First-principles data

HSE06 gives the Co2PtNi3(010) surface (No. 38) (6.4 Å thick) (remark: doubtful: the run may have ended in a false, metastable or unconverged electronic or spin state) a net magnetic moment of 1.20 μB per atom. HSE06 gives the (110) surface of Pd4AuZn5 (P4/mmm) (8.1 Å film) (remark: doubtful) a density of states within about 0.2 eV of the Fermi level of 0.320 states/eV per atom. r²SCAN gives a nickel-for-iridium substitution in CsBaIrH6 (No. 216) (1 of 8 replaced) a net spin moment of the cell of 1 μB and a largest spin moment on one atom of 0.396 μB. r2SCAN+rVV10 predicts that the V3Zn2N(001) surface (No. 213) (6.5 Å thick) has a work function of 4.14 eV. Experiment gives Mg2Si (Fm-3m) a volume of 21.22 Å³/atom (diffraction). PBEsol gives anticotunnite magnesium silicide a volume of 19.4 Å³ per atom. r²SCAN gives a neutral Pt-on-Ge antisite in Pt5NiGeSi2 (C2) (36-atom cell) a density of states within about 0.4 eV of the Fermi level of 0.347 states/eV per atom. r2SCAN+SOC gives the MgZrPdCu(110) surface (No. 216) (11.3 Å thick) a work function of 3.75 eV. r2SCAN+rVV10 predicts that Mo2Co3RhCu2 (No. 21) has a volume of 12.1 Å³ per atom. PET-OMat-S (machine-learned potential) gives MoW3Si4Ge4 (No. 71) a formation energy of -0.14 eV per atom. PBEsol predicts that potassium germyl (No. 31) has a lattice constant a of 6.986 Å, a lattice constant b of 4.531 Å and a lattice constant c of 5.349 Å. BLYP gives Ag5In (No. 189) a density of states within about 0.4 eV of the Fermi level of 0.275 states/eV per atom. GAM predicts that the Ti2Se3(010) surface (No. 11) (5.3 Å thick) has a work function of 4.69 eV. HSE06 gives the barium titanium oxide(001) surface (No. 12) (12.1 Å thick) a mean distance to the nearest neighbour of 1.965 Å, a distance between the film's outermost nuclei of 10.68 Å and a shortest distance between two atoms of 1.693 Å. optB88-vdW gives an indium-for-aluminum substitution in Sc3CoAl3Sn2 (No. 157) (1 of 9 replaced) a density of states within about 0.4 eV of the Fermi level of 0.479 states/eV per atom. WC gives a thin film exposing the (001) face of Ba4PbAt4 (thickness ≈ 11 Å, indices referred to the ordered cell, Cl substituted for the outermost At) an electron affinity of 2.06 eV. r²SCAN gives a neutral missing cadmium atom (site 2 of 4) in CdZnO2 (No. 8) (32-site supercell) a net spin moment of the cell of 1.969 μB and a largest spin moment on one atom of 0.436 μB. r²SCAN gives the SrZnGa(010) surface (No. 44) (11.3 Å thick) a mean distance to the nearest neighbour of 2.792 Å, a distance between the film's outermost nuclei of 10.62 Å and a shortest distance between two atoms of 2.503 Å. PET-MAD-S 1.6 (machine-learned potential) gives a copper-for-tantalum substitution in A15 Ta3Sn (1 of 24 replaced) a substitution energy of 1.17 eV. HSE06 gives a selenium-for-oxygen substitution in rutile vanadium dioxide (25% Se doping) a net spin moment of the cell of 2.283 μB and a largest spin moment on one atom of 1.161 μB. In the lab, SnO2 (Pbcn) shows a band gap of 3.74 eV (film, optical transmission). DD-RSH-CAM gives a lutetium-for-tin substitution in α-PbO2-type stannic oxide (No. 60) (1 of 8 replaced) a theoretical widest gap near the Fermi level of 2.587 eV, a theoretical gap between filled and empty levels of 0.917 eV, a net spin moment of the cell of 1 μB and a largest spin moment on one atom of 0.440 μB. HSE06+D3(BJ) gives a cadmium-for-silicon substitution in orthorhombic silicon diselenide (No. 72) (1 of 12 replaced) (remark: doubtful: it includes the strain energy of another functional's geometry) a substitution energy of 2.86 eV. PBEsol+D3(BJ) gives the scheelite-type LiBiF4(101) surface (14.3 Å thick) (remark: doubtful: it includes the strain energy of another functional's geometry) a surface energy of 0.74 J/m². HISS gives the (10-10) surface of La2Cu3Ga6 (P-62m) (19.7 Å film) (remark: doubtful: the cells may differ in a second way, such as a distortion that only some of them made, so their differences needn't come from the stated change) a work function of 3.61 eV. PBEsol predicts that a tin-for-aluminum substitution (7-fold site) in Sr3Au2Al7 (No. 12) (1 of 21 replaced) has a density of states within about 0.4 eV of the Fermi level of 0.414 states/eV per atom.